PET-OMAD-S (machine-learned potential) gives Zr2TiAu (P4/mmm) a cell volume per atom of 19 Å³/atom.
HSE06 hybrid DFT predicts that BaSiGe (P213, No. 198) has a cell volume per atom of 26 Å³/atom.
N12 predicts that Sr4SiGeO8 (Cmmm, No. 65) has a cell volume per atom of 12 Å³/atom.
rev-vdW-DF2 predicts that SnPbSe2 (P21/m, No. 11) has a cell volume per atom of 28 Å³/atom.
PET-MAD-S 1.6 (machine-learned potential) gives BiPtSe (P213, No. 198) a cell volume per atom of 23 Å³/atom.
PET-MAD-S 1.6 (machine-learned potential) predicts that SnBa2P2 (P21/c, No. 14) has a cell volume per atom of 32 Å³/atom.
DFT (PBEsol) predicts that TaPtCuZn (F-43m) has a cell volume per atom of 14 Å³/atom.
MACE-MPA-0 (machine-learned potential) gives Co4Rh3 (Imm2, No. 44) a cell volume per atom of 13 Å³/atom.
r2SCAN meta-GGA gives Al2PBi (I-42d) a cell volume per atom of 26 Å³/atom.
r2SCAN meta-GGA predicts that In4AuIrCa2 (Pm, No. 6) has a cell volume per atom of 23 Å³/atom.
rigid-ion Morse (force field) gives Mg2SrBa3Si4O14 (Cm, No. 8) a cell volume per atom of 15 Å³/atom.
DFT (PBEsol) predicts that Na3Ba3As2Bi (P-62m) has a cell volume per atom of 31 Å³/atom.
SevenNet-0+D3(BJ) (machine-learned potential) predicts that Mo4WS5Se5 (Cm, No. 8) has a cell volume per atom of 19 Å³/atom.
r2SCAN meta-GGA gives AlLa2Si (Amm2, No. 38) a cell volume per atom of 28 Å³/atom.
DFT (PBEsol) predicts that AlPd2Y3 (P4/mmm, No. 123) has a cell volume per atom of 21 Å³/atom.
PET-MAD-S 1.6 (machine-learned potential) predicts that Mo2Ti (P-3m1, No. 164) has a cell volume per atom of 16 Å³/atom.
r2SCAN meta-GGA gives La2CoIn (Cmcm) a cell volume per atom of 27 Å³/atom.
MACE-MPA-0 (machine-learned potential) gives TaScN2O (Ima2, No. 46) (remark: doubtful) a cell volume per atom of 12 Å³/atom.
PET-MAD-S 1.6 (machine-learned potential) gives Bi4HgZnRb4Cs4 (C2/m, No. 12) a cell volume per atom of 55 Å³/atom.
DFT-LDA predicts that TaTe2 (P-6m2, No. 187) has a cell volume per atom of 25 Å³/atom. Measurements on TaTe2 (C2/m) find a volume of 26.32 Å³/atom (diffraction).
HSE06 hybrid DFT predicts that CuP3O8 (C2/m, No. 12) has a cell volume per atom of 13 Å³/atom.
MACE-MPA-0 (machine-learned potential) gives AuPt2Ca3 (Cmmm, No. 65) a cell volume per atom of 22 Å³/atom.
HSE06 hybrid DFT predicts that Sc2Se3 (P21/m, No. 11) has a cell volume per atom of 25 Å³/atom.
rev-vdW-DF2 predicts that TiNb3S8 (P-3m1) has a cell volume per atom of 19 Å³/atom.